With LDA, we obtain for La2AlRuO6 (P4/mmm) (at 3 GPa) an electronic DOS in a window of about ±0.2 eV centered on the Fermi energy of 0.341 states/eV per atom. With PBEsol, we obtain for a sheet of Zr4Se4TeS3 (remark: doubtful) a conduction band minimum below the vacuum level of 5.3 eV. With r²SCAN, we obtain for Ge2 Ni5 Pt3 Si2 (P3m1) a mean atomic volume of 13 Å^3/atom. Calculations on CoCu (C2/m) (-0.8% uniaxial strain along [100]) with PBE yield a mean atomic volume of 11 Å^3/atom. Calculations on Mg6CdZnO8 (P2/m) (+0.5% biaxial strain in the (010) plane) with r²SCAN yield a mean atomic volume of 10 Å^3/atom. With vdW-DF-cx, we obtain for GeSiC2 (P-6m2) (-1% uniaxial strain along [0001]) a mean atomic volume of 15 Å^3/atom. Calculations on a nanosheet of Au2 Mg1 S4 Si1 with PBE yield a conduction band minimum below the vacuum level of 3.5 eV. With SevenNet-l3i5 (machine-learned potential), we obtain for Ba2 Fe1 Nb1 O6 (I4/mmm) a mean atomic volume of 14 Å^3/atom. When CoFe (Pm-3m) is measured, a = 2.85 Å (B2, 298 K) and the density is 8.23 g/cm³ (wairauite, calculated from X-ray cell). Calculations on B2 CoFe (Pm-3m) with PBEsol yield an a-axis lattice constant of 2.800 Å, a crystallographic density D_x of 8.681 g/cm3 and an average distance from each atom to its closest neighbor of 2.425 Å. Calculations on Ir1 Ni1 Pt2 Si4 (Pm) with r²SCAN (remark: doubtful: it includes the strain energy of another functional's geometry) yield a formation energy per atom of -0.7 eV per atom. Calculations on a nanosheet of S2 Se2 Sn1 Ti1 (keeping the ZrSnSe2S2 lattice) with PBEsol yield an electronic DOS in a window of about ±0.2 eV centered on the Fermi energy of 0.172 states/eV per atom. With rev-vdW-DF2, we obtain for Mo1 Se1 Te1 (P6_3mc) a harmonic mean of the directional hole effective masses of 1.044 m_0, a Voigt–Reuss–Hill shear modulus of 29.62 GPa, a VRH Young's modulus of 72.68 GPa, an elastic modulus C11 of 142.8 GPa and an elastic modulus C12 of 36.44 GPa. With PBE, we obtain for CdZnTe2 (P3m1) a mean atomic volume of 33 Å^3/atom. Calculations on Cd2Bi (P6/mmm) with PET-OMAD-S (machine-learned potential) yield a Voigt–Reuss–Hill shear modulus of 6.31 GPa, a VRH Young's modulus of 18.24 GPa, an elastic modulus C11 of 77.77 GPa, an elastic modulus C12 of 64.05 GPa, an elastic modulus C13 of 41.41 GPa and an elastic modulus C33 of 65.69 GPa. Calculations on C1 N3 V2 W2 (Pmm2) (ε_biax = +2% in the (001) plane, all other strains zero) with optB88-vdW yield a calculated E_gap of 0.0 eV. With PBE, we obtain for a nanosheet of O2 W1 a VBM depth below vacuum of 6.5 eV. In the lab, NbN (Fm-3m) shows a volume of 10.52 Å³/atom (diffraction). With LDA, we obtain for NbN (Fm-3m) a mean atomic volume of 10 Å^3/atom. Calculations on ordered Mg0.5Zn0.5O (P-4m2) (-2% isotropic strain within the (001) plane) with PBE yield a strain energy per atom of 3.411 meV/atom and an average in-plane stress (tensile positive) of -2.215 GPa. Calculations on ordered AlP0.25As0.75 (Cm) (-1.5% isotropic strain within the (001) plane) with GFN1-xTB (tight binding) yield a mean atomic volume of 21 Å^3/atom. With r²SCAN, we obtain for HfTi2NbSi4 (Pmmm) (-2.4% biaxial strain in the (001) plane) a maximum first-shell bond length around niobium of 2.910 Å and a relative change in the (001) interplanar spacing of 2.394 %. With PW91, we obtain for a nanosheet of Bi2 Te3 (uniaxially strained by +1% along a shortest lattice vector) a calculated lowest direct bandgap of 1.218 eV. Calculations on Sr2TiPbO6 (Fm-3m) with SevenNet-l3i5 (machine-learned potential) yield a frequency of the lowest Γ-point optical mode (negative values denote imaginary frequencies) of -166.1 cm-1. With AM05, we obtain for C6 Si1 Ta5 (P31m) a calculated E_gap of 0.0 eV. Calculations on B5 C1 Hf2 Zr4 (P3m1) (-2% uniaxial strain parallel to [0001]) with PBEsol yield an a-axis lattice constant of 3.403 Å, a cell parameter along the c axis of 16.47 Å, a crystallographic density D_x of 7.919 g/cm3, an average distance from each atom to its closest neighbor of 2.379 Å, a distance from hafnium to the closest atom in its first coordination shell of 2.330 Å and a maximum first-shell bond length around hafnium of 2.435 Å. With PBE, we obtain for a sheet of GaSe (+1% uniaxial strain along a shortest lattice vector) a strain energy per atom of 0.523 meV/atom and a 2D uniaxial stress σ (positive in tension) of 0.639 N/m. Calculations on ordered Hg0.5Zn0.5Se0.5Te0.5 (P2) (+3% isotropic strain within the (001) plane) with MACE-MPA-0 (machine-learned potential) yield a strain energy per atom of 6.686 meV/atom and an average in-plane stress (tensile positive) of 1.232 GPa. Calculations on Al1 Ga5 N6 (R3) (+1% uniaxial strain parallel to [0001]) with r²SCAN yield a harmonic mean of the directional hole effective masses of 0.548 m_0, a strain energy per atom of 1.215 meV/atom and a longitudinal stress in uniaxial tension (+) or compression (−) of 3.620 GPa. With PBE, we obtain for Nb1 W6 (C2/m) (ε_biax = +3% in the (001) plane, all other strains zero) an average distance from each atom to its closest neighbor of 2.768 Å, a distance from niobium to the closest atom in its first coordination shell of 2.768 Å and a maximum first-shell bond length around niobium of 2.880 Å. With r²SCAN+D3(BJ)-ATM, we obtain for La4 N2 O3 (Pnnm) a mean atomic volume of 17 Å^3/atom. With PET-MAD-S 1.6 (machine-learned potential), we obtain for Al2 B1 Ga1 N4 (Pmm2) a mean atomic volume of 9 Å^3/atom. Calculations on ordered Ga0.75Al0.25Sb (Amm2) (-2% uniaxial strain parallel to [010]) with PBE0@PBE yield a calculated E_gap of 1.5 eV. Calculations on La2RuCoO6 (Fm-3m) with PBE yield an electronic DOS in a window of about ±0.2 eV centered on the Fermi energy of 0.520 states/eV per atom, a spin polarization near the Fermi level of -52.99 % and a max. atomic spin moment m_s of 1.578 μ_B.